Simulation summary

At the r2SCAN+D3(BJ) level, OsO4 in I-42m, No. 121 (under 4 GPa) shows a conduction-band effective mass of 1.65 m0. According to PBEsol, Mg3Zn4Te7 in Cm, No. 8 (remark: without LO-TO splitting) has a highest Γ-point phonon frequency of 278 1/cm. According to MACE-MPA-0 (machine-learned potential), Pb4Fe3O8Cl in P4/mmm, No. 123 (under 12 GPa) has an atomic volume of 13.9 Å³ per atom. As measured, Pb4Fe3O8Cl (P4mm) at ambient pressure has a volume of 14.70 Å³/atom (diffraction). According to rVV10, CS2 in P42/mnm, No. 136 (under 2 GPa) has an atomic volume of 21.9 Å³ per atom. At the PET-OMat-S (machine-learned potential) level, CdHg5S2Te4 in P3m1, No. 156 shows an elastic modulus C44 of 12.01 GPa, a ν_H of 0.337, a polycrystalline longitudinal sound velocity of 2.772 km s⁻¹, a transverse acoustic velocity v_T in polycrystalline form of 1.375 km s⁻¹ and a Θ_D (elastic) of 142.6 K. According to PBEsol, ZnAl2ZrN4 in Pm, No. 6 (remark: without LO-TO splitting) has a highest Γ-point phonon frequency of 745 1/cm. According to PET-OMat-S (machine-learned potential), ordered In0.2Sc0.8N in R-3m, No. 166 has an elastic modulus C44 of 106.2 GPa, a ν_H of 0.227, a polycrystalline longitudinal sound velocity of 8.296 km s⁻¹, a transverse acoustic velocity v_T in polycrystalline form of 4.928 km s⁻¹ and a Θ_D (elastic) of 713.2 K. According to LDA, KBa2O6I in Fm-3m, No. 225 has a theoretical minimum direct band gap of 2.422 eV. At the rev-vdW-DF2 level, N in C2/m (at 2 GPa) shows an atomic volume of 16.0 Å³ per atom. At the PET-OMAD-S (machine-learned potential) level, Sc2Al6AsP3 in Amm2, No. 38 (remark: doubtful: it relaxed to a cell whose proportions differ from the given one's by over 8%) shows a frequency of the lowest Γ-point optical mode (negative values denote imaginary frequencies) of 48.69 1/cm. At the EAM (force field) level, Al3Mo5 in Imm2, No. 44 (remark: doubtful: it relaxed to a cell whose proportions differ from the given one's by over 8%) shows an atomic volume of 16.3 Å³ per atom. According to HSE06, TaAg2Al2Ge in I4/mmm, No. 139 has an electronic DOS in a window of about ±0.4 eV centered on the Fermi energy of 0.295 states/eV per atom. According to r2SCAN, Pb3HgS2Se2 in R3m, No. 160 has an atomic volume of 26.6 Å³ per atom. According to optB88-vdW, VNbO5 in P4/nmm, No. 129 (-0.75% [100] uniaxial strain) (remark: doubtful) has a conduction-band effective mass of 1.50 m0. According to HSE12s, delafossite PdCoO2 in R-3m, No. 166 (shear strain of +1.5% between the [1-100] and [0001] directions) has an electronic DOS in a window of about ±0.2 eV centered on the Fermi energy of 0.071 states/eV per atom, a strain-induced change in total energy of 0.510 meV atom⁻¹ and a shearing stress (τ) of 1.083 GPa. According to r2SCAN+rVV10, VSb3S8 in R-3m, No. 166 (in the VSb3Se8 lattice) has an electronic DOS in a window of about ±0.4 eV centered on the Fermi energy of 0.309 states/eV per atom, a spin polarization ratio near the Fermi energy of -5.41 % and a largest local magnetic moment (spin contribution) of 1.776 μ_B.